First-principles data

Within r²SCAN, TaCu$_2$Al [No. 123] (lattice fixed to that of TaCo$_2$Al) is found to have an average Fermi velocity of 6.454 10⁵ m/s.
Within r²SCAN, IrAlS [No. 31] (lattice fixed to that of IrGaS) is found to have a mean nearest-neighbour distance of 2.350 Å and an average Al-site bond length (6 nearest neighbors) of 2.639 Å.
Within HSE06, NbRuGe [No. 187] is found to have a DOS near E$_F$ (about ±0.2 eV) of 0.364 states/eV per atom, an average Fermi velocity of 7.455 10⁵ m/s, a shear modulus (VRH average) of 99.44 GPa, a Young's modulus E in the Hill approximation of 261.5 GPa, a second-order elastic constant C$_{11}$ of 429.4 GPa and a second-order elastic constant C$_{12}$ of 233.4 GPa.
PtRh$_2$Cu [No. 65] was studied in r²SCAN, where its density equals 14.05 g/cm^3, its mean nearest-neighbour distance equals 2.664 Å, its unit-cell edge length a equals 5.328 Å, its unit-cell edge length b equals 7.676 Å, its c-axis lattice parameter equals 2.685 Å and its average Cu-site bond length (12 nearest neighbors) equals 2.688 Å.
InGa$_6$As$_7$ [No. 119] was studied in GFN1-xTB (tight binding), where its lowest Γ-point phonon frequency excluding acoustic modes (imaginary reported as negative) equals 26.52 cm-1.
Within r²SCAN, LaLu3Se4F4 [Imm2] is found to have a lowest Γ-point phonon frequency excluding acoustic modes (imaginary reported as negative) of 59.25 cm-1, an average electronic part of the relative permittivity of 6.021 and a n$_{avg}$ (long-wavelength limit, mean over directions) of 2.454.
CaInO6I [P312] was studied in r²SCAN, where its ΔE$_f$ equals -1.54 eV per atom.
Within vdW-DF-cx, laitakarite (Bi$_4$Se$_3$) [No. 166] is found to have a lowest Γ-point phonon frequency excluding acoustic modes (imaginary reported as negative) of 28.54 cm-1.
Within r²SCAN, BaSnPbO$_3$ [No. 9] is found to have a V/N of 21.6 A^3/atom.
Within HISS, CN [No. 58] ((010) biaxial strain, ε$_∥$ = -4.5%, ε$_⊥$ = 0) (remark: without LO-TO splitting) is found to have a highest phonon wavenumber at q = 0 (without LO–TO splitting) of 1627 cm-1. Measurements on unstrained CN (Pbca) find a highest zone-centre phonon of 2340 cm⁻¹ (20 K, Raman spectroscopy).
Within r²SCAN, Rh$_3$MgIn$_2$ [No. 164] is found to have a V/N of 15.9 A^3/atom.
Cs2PbBrI3 [Immm] was studied in HSE06, where its calculated energy gap equals 2.47 eV.
Within PBEsol, SrCO3 [R3m] is found to have a total (electronic + ionic) dielectric constant of 8.5. As measured, SrCO3 (Pnma) has a static permittivity of 8.85 (powder, 298 K, dielectric measurement at 200 kHz).
Within vdW-DF3-opt2, Ni$_4$Zn$_3$Al [No. 139] (P = 7.5 GPa) is found to have a calculated energy gap of 0.00 eV.
FrFeF$_6$ [No. 148] was studied in PBEsol, where its ΔE$_f$ equals -2.18 eV per atom.
15R-ZnS [R3m] (-1.5% uniaxial strain along [1-100]) was studied in r²SCAN, where its strain energy per atom equals 1.329 meV per atom and its longitudinal stress in uniaxial tension (+) or compression (−) equals -1.440 GPa.